CsSr2Nb3O10 (P4/mmm): theory against experiment

Lattice constant c: calculated: r2SCAN 15.41 Å | lab: 15.414 Å (diffraction)
Lattice constant a: calculated: r2SCAN 3.944 Å | lab: 3.908 Å (diffraction)
Volume: calculated: r2SCAN 14.98 Å³/atom; PBEsol 14.78 Å³/atom; SevenNet-l3i5 (machine-learned potential) 15.69 Å³/atom; HSE06 14.94 Å³/atom; r2SCAN+D3(BJ)-ATM 14.86 Å³/atom | lab: 14.71 Å³/atom (diffraction)